## orthorhombic cobalt(III) phosphate (space group Pnma)
AM05+U results
remark: not the ground state
largest atomic spin magnetic moment: 3.219 Bohr magnetons
observed: ordered moment = 3.1 μB (for Co, neutron powder diffraction)

## Sr2Ga3 (space group Cmcm)
DFT-r2SCAN results
volume: 27.9 Å3/atom

## (100) tetragonal ZrPd<sub>2</sub>Al<sub>5</sub> surface (space group I4/mmm), slab thickness = 8.2 Å
DFT-HSE06 results
WF: 4.55 eV

## RbK₅AsBi (space group #187)
optB88-vdW results
remark: doubtful: it includes the strain energy of another functional's geometry
E<sub>form</sub>: -0.41 eV/atom

## NbPt6Sn (space group P4/mmm), neutral H interstitial, 32-atom cell
DFT-PBEsol results
DOS within ~0.4 eV of E<sub>F</sub>: 0.604 states/eV per atom

## La2Cu2O5 (space group Pbam), Be substituting for Cu, 1 in 8
r²SCAN+SOC results
DOS within ~0.4 eV of E<sub>F</sub>: 0.218 states/eV per atom

## tetragonal TiIrGa<sub>5</sub> (space group P4/mmm), Si incorporated on the Ga sublattice (11-fold site), Si doping level: 20%
BLYP results
DOS within ~0.4 eV of E<sub>F</sub>: 0.554 states/eV per atom

## (001) monoclinic Sr<sub>5</sub>Ga<sub>2</sub> surface (space group C2/c), slab thickness = 4.0 Å
DFT-HSE06 results
DOS within ~0.2 eV of E<sub>F</sub>: 1.282 states/eV per atom

## Ta4W3Ir (space group Pmmm), Hf substituting for Ta (next to 8 W), 6.25% Hf
DFT-PBEsol results
DOS within ~0.4 eV of E<sub>F</sub>: 0.539 states/eV per atom

## tetragonal Al<sub>2</sub>SiSe (space group I-42d)
MS-PBEl results
E<sub>form</sub>: -0.32 eV/atom

## tetragonal TaMn<sub>4</sub>Al<sub>3</sub> (space group P4/mmm), Zr incorporated on the Ta sublattice, 1-in-4 replacement
DFT-r2SCAN results
remark: doubtful: the cells may be in different spin or electronic states, so their differences needn't come from the stated change
DOS within ~0.4 eV of E<sub>F</sub>: 0.642 states/eV per atom
spin polarisation of the electronic states near the Fermi level: -21.93 %
total spin magnetic moment of the cell: 39.82 Bohr magnetons
largest atomic spin magnetic moment: 3.272 Bohr magnetons

## tetragonal Sr<sub>2</sub>MnFeO<sub>6</sub> (space group P4/mmm), neutral vacant Mn site, 40-atom cell, chemical potentials of the pure elements
DFT-r2SCAN results
remark: doubtful
energy of formation: 8.83 eV

## monoclinic ordered WS<sub>1.5</sub>Te<sub>0.5</sub> (space group P2/m), ultrathin sheet, 1 ML
rVV10 results
remark: doubtful
ionization energy: 4.97 eV

## Ti6ZnTe2 (space group P-62m), neutral Ti vacancy (11-fold site), 27-atom cell
DFT (LDA) results
DOS within ~0.4 eV of E<sub>F</sub>: 0.840 states/eV per atom

## (110) tetragonal cerium(IV) silicate surface (space group I4<sub>1</sub>/amd), slab thickness = 4.9 Å
HSEsol results
electron affinity: 5.00 eV

## TiV2MoN4 (space group P3m1), W substituting for Mo, 1 in 4
PET-MAD-S 1.6 (machine-learned potential) results
substitution energy E<sub>sub</sub>: 0.18 eV

## Mg2SnSiN4 (space group I-42m)
DFT-r2SCAN results
E<sub>form</sub>: -0.86 eV/atom

## rhombohedral ordered InSe<sub>0.125</sub>S<sub>0.875</sub> (space group R3m)
evGW0@PBEsol results
calculated energy band gap: 1.67 eV

## triclinic BaSrCu<sub>2</sub>O<sub>8</sub> (space group P1)
SevenNet-0 (machine-learned potential) results
remark: doubtful: it relaxed to a cell whose proportions differ from the given one's by over 8%
volume: 14.6 Å3/atom

## monoclinic Hf<sub>6</sub>TiC<sub>5</sub>N<sub>2</sub> (space group Cm), neutral vacant C site (site 1 of 5), supercell of 42 atoms
DFT-HSE06 results
remark: doubtful: the average over energy may be far from the value at the Fermi level itself, and can even change the other way
DOS within ~0.4 eV of E<sub>F</sub>: 0.157 states/eV per atom

## DyCo₂Si₂ (space group #139)
DFT-PBEsol results
a-axis lattice constant: 3.828 Å
lattice parameter c: 9.639 Å
mass per unit volume: 7.915 g cm⁻³
mean NN distance: 2.392 Å
shortest interatomic distance d<sub>min</sub>: 2.246 Å
observed: a = 3.885, c = 9.748 Å (diffraction)

## (11-20) trigonal LiCeCu<sub>2</sub>P<sub>2</sub> surface (space group P-3m1), slab thickness = 4.0 Å
DFT-HSE06 results
magnetization M: 0.17 μB per atom

## trigonal Ba<sub>3</sub>Zr<sub>2</sub>PbO<sub>9</sub> (space group P-3m1), Sc incorporated on the Zr sublattice, 1-in-6 replacement
r²SCAN+rVV10 results
calculated maximum gap around the Fermi energy: 3.450 eV
calculated energy gap between occupied and unoccupied states: 0.000 eV

## hexagonal ordered Zr<sub>0.5</sub>Ti<sub>0.5</sub>Pd<sub>3</sub> (space group P6<sub>3</sub>/mmc)
DFT-HSE06 results
calculated energy band gap: 0.00 eV